{"compound": "cubic BP", "system": "Mn-for-B substitution (Mn_B), sublattice concentration 1/27", "method": "HSE06 hybrid DFT", "theoretical widest band gap in the vicinity of the Fermi level [eV]": 1.908, "theoretical gap between the highest occupied and lowest unoccupied levels [eV]": 1.908, "experimental value": "undoped BP (F-43m): band gap = 2.1 eV"}
{"compound": "rhombohedral perovskite AlBiO3", "system": "As-for-Al substitution (As_Al), sublattice concentration 1/8", "method": "r2SCAN meta-GGA", "theoretical widest band gap in the vicinity of the Fermi level [eV]": 2.096, "theoretical gap between the highest occupied and lowest unoccupied levels [eV]": 2.096}
{"compound": "monoclinic ZnCd5SeTe5", "space_group": "Cm, No. 8", "system": "neutral Se self-interstitial (Se_i), calculated in a cell of 36 atoms", "method": "r2SCAN+D3(BJ)", "theoretical widest band gap in the vicinity of the Fermi level [eV]": 1.292, "theoretical gap between the highest occupied and lowest unoccupied levels [eV]": 1.292}
{"compound": "Sr2AlNbO6", "space_group": "Fm-3m", "method": "HSE06 hybrid DFT", "theoretical widest band gap in the vicinity of the Fermi level [eV]": 4.516, "theoretical gap between the highest occupied and lowest unoccupied levels [eV]": 4.516}
{"compound": "Li4SeO5", "space_group": "C2/c", "method": "GW (G0W0 from r2SCAN)", "theoretical widest band gap in the vicinity of the Fermi level [eV]": 5.962, "theoretical gap between the highest occupied and lowest unoccupied levels [eV]": 5.962}
{"compound": "Ba4N2HBr", "space_group": "R-3m", "system": "neutral Ba vacancy (3-fold site), 32-atom cell", "method": "GW (G0W0 from r2SCAN)", "remark": "doubtful", "theoretical widest band gap in the vicinity of the Fermi level [eV]": 1.097, "theoretical gap between the highest occupied and lowest unoccupied levels [eV]": 1.097}
{"compound": "Ag2PbSnCl6", "space_group": "R3", "system": "neutral Cl vacancy (site 1 of 2), 30-atom cell", "method": "TASK", "remark": "doubtful", "theoretical widest band gap in the vicinity of the Fermi level [eV]": 1.244}
{"compound": "Ga2AlTe3", "space_group": "C2/m", "system": "neutral Te vacancy (next to 3 Ga), 36-atom cell", "method": "optB86b-vdW", "theoretical widest band gap in the vicinity of the Fermi level [eV]": 0.847, "theoretical gap between the highest occupied and lowest unoccupied levels [eV]": 0.847}
{"compound": "orthorhombic MnMg3N3", "space_group": "Cmcm, No. 63", "system": "neutral Mg-site vacancy (V_Mg) (5-fold site), calculated in a cell of 28 atoms", "method": "HSE06 hybrid DFT", "remark": "doubtful", "theoretical widest band gap in the vicinity of the Fermi level [eV]": 0.934}
{"compound": "orthorhombic SrB4O7", "space_group": "Pmn2_1, No. 31", "system": "H-for-O substitution (H_O) (site 3 of 4), sublattice concentration 1/28", "method": "HSE06 hybrid DFT", "theoretical widest band gap in the vicinity of the Fermi level [eV]": 4.326, "theoretical gap between the highest occupied and lowest unoccupied levels [eV]": 2.714, "total spin moment ms of the cell [Bohr magnetons]": 1, "largest local magnetic moment (spin contribution) [Bohr magnetons]": 0.181, "experimental value": "undoped SrB4O7 (orthorhombic Pmn21): optical gap = 10.33 eV (optical absorption edge)"}
{"compound": "MgCdZn2O4", "space_group": "Cmmm", "system": "neutral O vacancy (next to 1 Cd, 1 Mg and 4 Zn), 32-atom cell", "method": "r2SCAN+SOC", "theoretical widest band gap in the vicinity of the Fermi level [eV]": 1.442, "theoretical gap between the highest occupied and lowest unoccupied levels [eV]": 1.442}
{"compound": "InGa2AlAs4", "space_group": "I-42m", "system": "S substituting for As, 1 in 16", "method": "HSE06 hybrid DFT", "theoretical widest band gap in the vicinity of the Fermi level [eV]": 1.120, "theoretical gap between the highest occupied and lowest unoccupied levels [eV]": 0.000}
{"compound": "tetragonal GaZn2LiSe4", "space_group": "I-42m, No. 121", "method": "r2SCANh", "theoretical widest band gap in the vicinity of the Fermi level [eV]": 2.870, "theoretical gap between the highest occupied and lowest unoccupied levels [eV]": 2.870}
{"compound": "monoclinic Zn8Cd4Mg4AsTe15", "space_group": "Cm, No. 8", "method": "DFT (PBEsol)", "theoretical widest band gap in the vicinity of the Fermi level [eV]": 1.146, "theoretical gap between the highest occupied and lowest unoccupied levels [eV]": 0.000}
{"compound": "orthorhombic B4P3Sb", "space_group": "Amm2, No. 38", "method": "HSE06 hybrid DFT", "theoretical widest band gap in the vicinity of the Fermi level [eV]": 1.064, "theoretical gap between the highest occupied and lowest unoccupied levels [eV]": 1.064}
{"compound": "ZrSHCl", "space_group": "R3m", "system": "neutral Zr vacancy, 28-atom cell", "method": "DFT-LDA", "theoretical widest band gap in the vicinity of the Fermi level [eV]": 1.897, "theoretical gap between the highest occupied and lowest unoccupied levels [eV]": 0.000}
{"compound": "MgCd5STe5", "space_group": "P3m1", "system": "Cl substituting for S, 1 in 4", "method": "HSE06 hybrid DFT", "theoretical widest band gap in the vicinity of the Fermi level [eV]": 1.128, "theoretical gap between the highest occupied and lowest unoccupied levels [eV]": 0.000}
{"compound": "orthorhombic ZnCu2SiS4", "system": "I-for-S substitution (I_S) (site 1 of 3), doped with 3.12% iodine", "method": "DFT (PBEsol)", "remark": "doubtful: the moment doesn't fit the electron count, so bands are partly filled on this k-mesh", "theoretical widest band gap in the vicinity of the Fermi level [eV]": 1.137, "theoretical gap between the highest occupied and lowest unoccupied levels [eV]": 0.000, "experimental value": "undoped ZnCu2SiS4 (orthorhombic, wurtzite-derived, Pmn21): band gap = 3.04 eV"}
{"compound": "LiNi2IO6", "space_group": "R3", "system": "neutral Ni-on-I antisite, 40-atom cell", "method": "HSE06 hybrid DFT", "remark": "doubtful", "theoretical widest band gap in the vicinity of the Fermi level [eV]": 1.878}
{"compound": "zircon-type LuVO4", "space_group": "I41/amd", "system": "Ir substituting for V, 1 in 6", "method": "r2SCAN+D3(BJ)", "theoretical widest band gap in the vicinity of the Fermi level [eV]": 1.606, "theoretical gap between the highest occupied and lowest unoccupied levels [eV]": 0.782, "experimental value": "undoped LuVO4 (I41/amd): band gap = 3.79 eV (normal-incidence reflectance maximum)"}
{"compound": "LiSrCuF6", "space_group": "P312", "method": "DD-RSH-CAM", "remark": "doubtful", "theoretical widest band gap in the vicinity of the Fermi level [eV]": 9.537}
{"compound": "trigonal PbZr2Ba3O9", "space_group": "P-3m1, No. 164", "system": "Sc-for-Zr substitution (Sc_Zr), sublattice concentration 1/6", "method": "HSE06 hybrid DFT", "theoretical widest band gap in the vicinity of the Fermi level [eV]": 4.221, "theoretical gap between the highest occupied and lowest unoccupied levels [eV]": 0.000, "total spin moment ms of the cell [Bohr magnetons]": 0.996, "largest local magnetic moment (spin contribution) [Bohr magnetons]": 0.101}
{"compound": "triclinic Pb2TeO5", "space_group": "P-1, No. 2", "method": "M06-SX", "theoretical widest band gap in the vicinity of the Fermi level [eV]": 3.370, "theoretical gap between the highest occupied and lowest unoccupied levels [eV]": 3.370}
{"compound": "orthorhombic CuAsSe2", "space_group": "Pnma, No. 62", "system": "neutral Cu-on-As antisite (Cu_As), calculated in a cell of 32 atoms", "method": "HSE06+D3(BJ)", "remark": "doubtful: the run may have ended in a false, metastable or unconverged electronic or spin state", "theoretical widest band gap in the vicinity of the Fermi level [eV]": 0.506, "theoretical gap between the highest occupied and lowest unoccupied levels [eV]": 0.000}
{"compound": "rhombohedral Bi6O8S", "space_group": "R-3, No. 148", "system": "Ge-for-Bi substitution (Ge_Bi), doped with 8.33% germanium", "method": "HSE06 hybrid DFT", "theoretical widest band gap in the vicinity of the Fermi level [eV]": 2.540, "theoretical gap between the highest occupied and lowest unoccupied levels [eV]": 0.000}
{"compound": "Chevrel-phase Mo3Te4", "system": "Br-for-Te substitution (Br_Te) (3-fold site), sublattice concentration 1/16", "method": "HSE06 hybrid DFT", "theoretical widest band gap in the vicinity of the Fermi level [eV]": 1.111, "theoretical gap between the highest occupied and lowest unoccupied levels [eV]": 0.000, "experimental value": "undoped Mo3Te4 (hR15, R-3): band gap = 0 eV (a metal, no gap)"}
{"compound": "orthorhombic Cs2TeOF4", "space_group": "Cmcm, No. 63", "method": "r2SCAN meta-GGA", "theoretical widest band gap in the vicinity of the Fermi level [eV]": 5.695, "theoretical gap between the highest occupied and lowest unoccupied levels [eV]": 5.695}
{"compound": "triclinic ZrCu2STe2", "space_group": "P-1, No. 2", "method": "r2SCAN+D3(BJ)", "theoretical widest band gap in the vicinity of the Fermi level [eV]": 0.381, "theoretical gap between the highest occupied and lowest unoccupied levels [eV]": 0.381}
{"compound": "trigonal silver fulminate (AgNCO)", "space_group": "R-3", "method": "HSE06 hybrid DFT", "theoretical widest band gap in the vicinity of the Fermi level [eV]": 4.288, "theoretical gap between the highest occupied and lowest unoccupied levels [eV]": 4.288}
{"compound": "monoclinic Sn2Zr2S7Se", "space_group": "Pm, No. 6", "method": "B3LYP", "theoretical widest band gap in the vicinity of the Fermi level [eV]": 1.121, "theoretical gap between the highest occupied and lowest unoccupied levels [eV]": 1.121}
{"compound": "orthorhombic CuC2N3", "space_group": "Cmcm, No. 63", "system": "Sc-for-Cu substitution (Sc_Cu), doped with 16.7% scandium", "method": "DD-PBE0", "theoretical widest band gap in the vicinity of the Fermi level [eV]": 1.825}
{"compound": "wurtzite AlN", "space_group": "P6_3mc, No. 186", "system": "Ni-for-Al substitution (Ni_Al), sublattice concentration 1/36", "method": "HSE12s", "theoretical widest band gap in the vicinity of the Fermi level [eV]": 3.311, "theoretical gap between the highest occupied and lowest unoccupied levels [eV]": 3.311, "total spin moment ms of the cell [Bohr magnetons]": 3, "largest local magnetic moment (spin contribution) [Bohr magnetons]": 2.054, "experimental value": "undoped AlN (2H, P63mc): band gap = 6.2 eV (direct)"}